First-principles data

Formula & Space group & Method & Remark & Total magnetic moment per atom [μ_B/atom] & measured \\
\hline
Ge3Se7 & R-3m & r2SCAN+rVV10 & - & 0.00 & - \\
Zr6Si & P4/nbm & r²SCAN & - & 0.00 & - \\
SnAs$_2$O$_5$ & No. 13 & r2SCAN+rVV10 & - & 0.00 & - \\
MgSn$_2$VO$_6$ & No. 2 & r2SCAN+U & - & 0.00 & - \\
MgReO3 & R3c & r²SCAN & - & 0.00 & - \\
W$_5$N$_6$ & No. 182 & r²SCAN & - & 0.00 & - \\
NiInAlO4 & P2221 & r2SCAN+U & the magnetic order is undecided & 0.14 & - \\
Ag$_4$WO$_5$ & No. 63 & HSE & - & 0.00 & - \\
RbInSiO$_4$ & No. 148 & r2SCANh & - & 0.00 & - \\
Sr$_3$Tm$_2$Si$_5$ & No. 71 & r²SCAN & 4f moments left out & 0.00 & - \\
lanthanum nickel manganite & No. 11 & r2SCAN+U & - & 0.00 & La2NiMnO6 (P21/c): net moment = 0.495 μB/atom (roughly, at 5 K, from the saturation magnetisation, on a polycrystal) \\
Ti$_3$NbCo$_8$Al$_4$ & No. 221 & GGA-PBEsol & - & 0.31 & - \\